Calculated properties

Formula & Space group & System & Functional & Remark & Result & measured \\
\hline
ordered WS$_{1.5}$Se$_{0.5}$ & Cm, #8 & under biaxial strain of +2.4% in the (100) plane, other dimensions fixed & r2SCAN+D3(BJ) & - & calculated direct band gap 1.576 eV & - \\
ordered MgSi$_{0.5}$Ge$_{0.5}$O$_3$ & C2/m, #12 & - & DFT-r2SCAN & - & mean atomic volume 8.6 Å^3/atom & - \\
ordered PdTe$_{0.5}$Se$_{0.5}$S & P1, #1 & -0.5% biaxial strain parallel to (001) & DFT-r2SCAN & - & lattice parameter along the a axis 8.148 Å; length of lattice vector b 8.151 Å; cell length c 10.07 Å; volumetric mass density 5.817 g/cm3; average nearest-neighbor distance ⟨d$_{NN}$⟩ 2.330 Å; shortest Te–neighbor distance in the first coordination shell 2.430 Å & - \\
PbHgS$_2$ & P$\bar{4}$m2, #115 & - & DFT-PBEsol & doubtful & hole conductivity effective mass (directional harmonic mean) 1.000 m₀ & - \\
Mg6Rh2Pt & P-3m1 & - & SCAN & - & calculated E$_{gap}$ 0.00 eV & - \\
AlLi$_2$H$_5$ & P4/mmm, #123 & - & DFT-r2SCAN & - & m$_e$* 0.64 m₀ & - \\
Pt$_3$ReSc$_2$Si$_4$ & P$\bar{4}$m2, #115 & - & MACE-MPA-0 (machine-learned potential) & without LO-TO splitting & highest Γ-point phonon frequency 417 cm-1 & - \\
Pd$_7$Rh & Fm$\bar{3}$m, #225 & - & DFT-PBEsol & - & lattice parameter along the a axis 7.722 Å; volumetric mass density 12.23 g/cm3; average nearest-neighbor distance ⟨d$_{NN}$⟩ 2.730 Å & - \\
Ni$_4$Co$_4$N & I4/mmm, #139 & +3.6% [001] uniaxial strain, lateral dimensions fixed & PBEsol+DMFT & - & calculated E$_{gap}$ 0.00 eV & - \\
Pd$_3$AuY$_2$ & P4mm, #99 & - & DFT (LDA) & doubtful & DOS within ~0.2 eV of E$_F$ 0.424 states/eV per atom & - \\
As4Se2S3 & C2/c & - & DFT (LDA) & - & formation enthalpy -0.05 eV/atom & - \\
keatite (SiO2) & P43212 & -3% uniaxial strain along [110] & DFT-PBEsol & - & mean transverse normal strain 1.728 % & - \\
AlCu$_2$Ti & P6$_3$/mmc, #194 & +1.5% biaxial strain parallel to (0001) & EAM (force field) & - & ΔE vs. the undeformed cell 3.561 meV atom⁻¹; average of the two in-plane principal stresses (tension taken as positive) 2.394 GPa & - \\
Zr3Ga3Al2 & Pmmm & +0.75% biaxial strain in the (100) plane & r2SCAN-L & - & DOS within ~0.2 eV of E$_F$ 0.487 states/eV per atom; ΔE vs. the undeformed cell 0.571 meV atom⁻¹; average of the two in-plane principal stresses (tension taken as positive) 1.279 GPa & - \\
N & C222$_1$, #20 & - & M06-SX & - & calculated E$_{gap}$ 10.30 eV & N2 (Pa-3): optical gap 8.5 eV (film, 6 K, VUV absorption) \\
Fe4Pt3Mn & Pmmm & - & DFT-HSE06 & doubtful: the cell isn't fully relaxed & calculated E$_{gap}$ 0.00 eV & - \\